## Lu2NiGa in P4/mmm
DFT-r2SCAN results
mass density: 10.24 g/cm^3
mean nearest-neighbour distance: 2.892 angstrom
unit-cell edge length a: 3.331 angstrom
⟨d_NN⟩ (Lu site, 14-fold coordination): 3.128 angstrom

## C8H4Cl2N2 in C2/c
rVV10 results
lowest zone-centre optic mode frequency (negative when imaginary): 37.11 cm-1

## ordered SnZnSe0.5Te1.5 in P3m1
MVS results
calculated minimum direct band gap: 1.102 eV

## Rb2SI4 in I4/mmm, on the lattice of Rb2SBr4
rSCAN results
calculated minimum direct band gap: 1.601 eV

## silicon(IV) sulfide in P63/mmc
rev-vdW-DF2 results
volume: 18.0 Å3/atom
expt.: SiS2 (I-42d): volume 21.34 Å³/atom (diffraction)

## C14H4Se12 in P21
rVV10 results
remark: doubtful: two programs disagree under rVV10
effective mass of electrons: 3.43 m0

## rhombohedral bismuth iron oxide
DFT-HSE06 results
calculated minimum direct band gap: 3.333 eV
highest spin magnetic moment among all atomic sites: 4.118 μB
expt.: ordered moment 3.8 μB (for Fe, approximate)

## Pb7Sn2 in P-31m
DFT (LDA) results
remark: doubtful
DOS near E_F (about ±0.2 eV): 0.432 states/eV per atom

## BaYSi4 in P6/mmm
DFT-PBEsol results
DOS near E_F (about ±0.4 eV): 0.468 states/eV per atom

## Nb3Ti2Mo2 in R-3m, in the Nb3W2Mo2 lattice
DFT-r2SCAN results
DOS near E_F (about ±0.2 eV): 1.087 states/eV per atom

## TiOsFeAl in F-43m
DFT-r2SCAN results
E_f: -0.49 eV/atom

## YbFCl in P4/nmm, under 12 GPa
TASK results
remark: 4f levels left out
harmonic mean of the directional hole effective masses: 1.116 m0
median ħω of optical transitions: 13.16 eV

## CuAlSSe in Pc, P1 ordering, 50% unlike pairs
DFT-HSE06 results
volume: 20.2 Å3/atom

## BaIr in R-3m
BLYP results
remark: doubtful: it includes the strain energy of another functional's geometry
E_f: -0.46 eV/atom

## PbCd4S3Se2 in Imm2
r²SCAN+rVV10 results
volume: 28.2 Å3/atom

## HfZrVS6 in P3m1
r²SCAN+rVV10 results
highest spin magnetic moment among all atomic sites: 1.333 μB

## B2PSb in I-42d
PET-MAD-S 1.6 (machine-learned potential) results
polycrystalline shear modulus in the Voigt-Reuss-Hill approximation: 119.2 GPa
VRH-averaged elastic modulus E: 277.8 GPa
elastic constant C11: 265.4 GPa
elastic constant C12: 72.30 GPa
elastic constant C13: 79.78 GPa
elastic constant C33: 249.4 GPa

## chalcopyrite silver thioaluminate in I-42d
DFT-r2SCAN results
calculated electronic band gap: 2.50 eV
expt.: band gap 3.13 eV (chalcopyrite)

## CsRbAgAs in P21/m, in the CsRbAgSb lattice
DFT-PBEsol results
calculated electronic band gap: 0.71 eV

## Sr2RhMnN in P4/mmm
MACE-MPA-0 (machine-learned potential) results
elastic constant C44: 23.11 GPa
ν_H: 0.324
aggregate compressional wave velocity V_P: 3.915 km s⁻¹
polycrystalline transverse sound velocity: 1.997 km s⁻¹
elastic-constant Debye temperature T_D: 234.0 K

## ordered Mg0.5Zn0.5SiP2O8 in C2/m
SevenNet-0 (machine-learned potential) results
polycrystalline shear modulus in the Voigt-Reuss-Hill approximation: 64.48 GPa
VRH-averaged elastic modulus E: 154.5 GPa
ν_H: 0.198
aggregate compressional wave velocity V_P: 7.044 km s⁻¹
polycrystalline transverse sound velocity: 4.324 km s⁻¹
elastic-constant Debye temperature T_D: 647.9 K

## Pd2GeSe6 in C2/m
rev-vdW-DF2 results
DOS near E_F (about ±0.2 eV): 0.320 states/eV per atom

## Cs2SiCl5Br in I4mm
PET-MAD-S 1.6 (machine-learned potential) results
lowest zone-centre optic mode frequency (negative when imaginary): 57.80 cm-1

## Cu4S in P-421c
SevenNet-l3i5 (machine-learned potential) results
remark: doubtful
volume: 13.1 Å3/atom